At the rev-vdW-DF2 level, hexagonal MgTiInC (P-6m2, hexagonal) (remark: doubtful: it includes the strain energy of another functional's geometry) shows a ΔH_f of -0.24 eV atom⁻¹.
According to PBE, EuPdPtAs2 (P4/nmm) has a total magnetic moment per atom of 1.36 μB/atom.
At the PBEsol level, MnFe (P4/mmm) (+2.4% uniaxial strain along [001], other dimensions held) (remark: doubtful) shows an average DOS within approximately ±0.2 eV of the Fermi level of 1.529 states/eV per atom, a ⟨v_F⟩ of 3.205 10⁵ m/s, an E(ε) − E(0) of 7.964 meV atom⁻¹ and an axial stress under uniaxial loading (tensile positive) of 10.42 GPa.
At the BLYP+D3 level, a two-dimensional crystal of antimony sulfide (Sb2S3) (strained -1% along both in-plane axes) shows an E(ε) − E(0) of 0.696 meV atom⁻¹ and an average in-plane stress (tensile positive) of -0.464 N/m.
At the PBEsol level, monoclinic InGa3O6 (Cm, monoclinic) shows a lattice parameter b of 3.175 Å, a crystal density of 5.986 g/cc, an average nearest-neighbour interatomic distance of 1.881 Å and a β (conventional cell) of 108.5 degrees.
According to PBE, hexagonal In2GaAlS6 (P-6m2, hexagonal) (under 1 GPa pressure) has a cell volume per atom of 21.2 Å³/atom.
According to PBE, tetragonal W2CuNiAl8 (P4/mmm, tetragonal) has a cell volume per atom of 17.8 Å³/atom.
According to PBEsol, tetragonal ZrSnSe4 (I-4, tetragonal) has a ΔH_f of -0.58 eV atom⁻¹.
At the MS2 level, Zn2SSe (P-4m2) (-0.8% biaxial strain in the (001) plane) shows a calculated smallest direct gap of 2.010 eV.
At the LDA level, cubic vanadium mononitride shows a cell volume per atom of 8.3 Å³/atom. Experimentally, VN (Fm-3m) has a volume of 8.77 Å³/atom (diffraction).
At the PBE level, cubic tungsten(VI) oxide (+1.2% [111] uniaxial strain) shows a lattice constant a of 3.832 Å, a crystal density of 6.844 g/cc, an average nearest-neighbour interatomic distance of 1.916 Å, a shortest W nearest-neighbour distance of 1.916 Å, a maximum first-shell W–neighbour separation r_max of 1.916 Å and a mean transverse normal strain of -0.434 %. Measurements on unstrained WO3 (P21/c) find a density of 7.16 g/cm³ (specific gravity). Measurements on unstrained WO3 (Pm-3m) find a = 3.772 Å (powder).
According to PBEsol, Ti3SiO8 (R-3) has a crystal density of 4.659 g/cc, an average nearest-neighbour interatomic distance of 1.850 Å, a lattice constant a of 6.619 Å, a c-axis length of 8.445 Å and a mean bond length between the Ti site and its 6 nearest neighbours of 1.988 Å.
According to PET-MAD-S 1.6 (machine-learned potential), Ag5CuSn2 (Pm) (+2.4% biaxial strain in the (001) plane) has a cell volume per atom of 18.4 Å³/atom.
According to SevenNet-0 (machine-learned potential), orthorhombic Nb3Mo2CN4 (Amm2, orthorhombic) has a VRH shear modulus G of 128.0 GPa, a VRH Young's modulus of 335.8 GPa, a Poisson's ratio (Hill) of 0.311, a longitudinal sound speed in the polycrystalline material of 7.534 km/s, a speed of sound (shear waves, polycrystal) of 3.944 km/s and a Debye temperature (elastic) of 593.0 K.
At the SCAN level, tetragonal Pb2BiTaO6 (P4/mmm, tetragonal) (remark: doubtful) shows an average DOS within approximately ±0.2 eV of the Fermi level of 0.173 states/eV per atom.
At the PBEsol level, tetragonal Na2Cu2SeTe (P4mm, tetragonal) shows a m_h* (harmonic average over directions) of 0.190 m_e.